ZrPd (space group P4/nmm, tetragonal), using the TaPd cell parameters
functional: HSE06
density of states within about 0.2 eV of the Fermi level: 0.539 states/eV per atom

cubic SrRuO3 (space group Pm-3m)
functional: HSE06
remark: doubtful: the run may have ended in a false, metastable or unconverged electronic or spin state
density of states within about 0.4 eV of the Fermi level: 0.175 states/eV per atom
spin polarisation near the Fermi level: -92.97 %
highest zone-centre vibration of the computed cell: 574.2 cm⁻¹

Pd3PtAg2S6 (space group P-3m1, trigonal)
functional: r²SCAN
lowest optical phonon at the zone centre (negative if imaginary): 54.43 cm⁻¹

Y3Ga (space group P4/mmm, tetragonal)
functional: rMS-RPBEl
volume: 28.8 Å³/atom

Sc6Al2BO (space group Fm-3m, cubic)
functional: PBEsol
bulk modulus: 98 GPa

Sr4MgTe5 (space group R-3m)
functional: GAM
remark: doubtful
electron effective mass: 0.21 m_e

Ga3As2Sb (space group P3m1)
functional: LDA
volume: 24.1 Å³/atom

Al5N3O3 (space group Pmm2, orthorhombic)
functional: LDA
electron effective mass: 0.52 m_e

sodium antimonite (NaSbO2) (space group C2/c, monoclinic)
functional: PBEsol+D3(BJ)
theoretical smallest direct gap: 1.404 eV

lanthanum copper oxysulfide (LaCuOS) (space group P4/nmm, tetragonal)
functional: MACE-MPA-0 (machine-learned potential)
lowest optical phonon at the zone centre (negative if imaginary): 49.54 cm⁻¹

TiPtTe4 (space group P-3m1, trigonal)
functional: rVV10
elastic constant C33: 47.76 GPa
elastic constant C44: 19.16 GPa
Poisson's ratio (Hill average): 0.270

wurtzite zinc sulphide, shear strain of +4.5% between the [1-100] and [0001] directions
functional: PET-OMat-S+D3(BJ) (machine-learned potential)
remark: without LO-TO splitting
highest zone-center phonon: 342 cm-1
measured: unstrained ZnS (F-43m): highest zone-centre phonon 277 cm⁻¹ (Raman scattering at room temperature)